N12 run on In5As2PSO2 (Pmm2) finished: highest zone-centre vibration of the computed cell = 504.8 cm⁻¹
r2SCAN run on ZrIrBi (F-43m) finished: density = 12.23 g/cm³, mean distance to the nearest neighbour = 2.790 Å, lattice constant a = 6.444 Å, mean distance from the Bi site to its 4 nearest neighbours = 2.790 Å
HSE06 run on BaMg₂O₅Sr₂ (C2/m) finished: lowest optical phonon at the zone centre (negative if imaginary) = -156.4 cm⁻¹
PBEsol run on CdSb₂Sr₂ (Cmc2₁) finished: lowest optical phonon at the zone centre (negative if imaginary) = 50.99 cm⁻¹
HISS run on Al₃Cr (I4/mmm) (remark: not the ground state; doubtful) finished: volume = 15.3 Å³/atom
HSE06 run on RuCoGaGe (F-43m) finished: calculated band gap = 0.00 eV
WC run on AuMgSb (F-43m), cell parameters taken from MgPtSb finished: calculated band gap = 0.00 eV
r2SCAN run on LiTe₂Y (P-3m1) finished: mean electron mass = 0.50 m_e
HSE06 run on CsAgF2 (R-3m), on the lattice of RbAgF2 finished: calculated band gap = 4.44 eV
mBEEF run on zinc selenide (ZnSe) (Fm-3m), (001) biaxial strain, ε = +2% finished: volume = 19.5 Å³/atom; vs observed: unstrained ZnSe (F-43m): volume 22.55 Å³/atom (diffraction)
PET-MAD-S 1.6 (machine-learned potential) run on Mg₃O₄Zn (Pm-3m), (001) biaxial strain, ε = +2% finished: mean lattice thermal conductivity at 300 K = 13.27 W/(m K), lattice thermal conductivity across the c axis at 300 K = 12.29 W/(m K), lattice thermal conductivity along the c axis at 300 K = 15.22 W/(m K), mean lattice thermal conductivity at 300 K with a single isotope of each element = 13.60 W/(m K)
LDA run on AlGa₂Sb₅Tl₂ (R3m) (remark: doubtful: it includes the strain energy of another functional's geometry) finished: energy of formation = 0.03 eV/atom